crystal, symmetry, case, method, calculated band gap E_g [eV], measured
TlLa2NaSe3S, No. 12, "C2/m ordered phase, 50% dissimilar pairs", DFT-r2SCAN, 1.8, -
ordered Cd0.5Zn0.5S0.75Se0.25, No. 156, -, GLLB-SC, 2.4, -
double perovskite MoMgBa2O6, -, -, DFT-HSE06, 3.5, "band gap = 2.7 eV (powder, diffuse reflectance)"
ordered In0.5Ga0.5P, No. 156, -, DFT-HSE06, 1.4, "In0.5Ga0.5P (alloy, F-43m): band gap = 1.9 eV (298 K, direct, random alloy (disordered Ga/In))"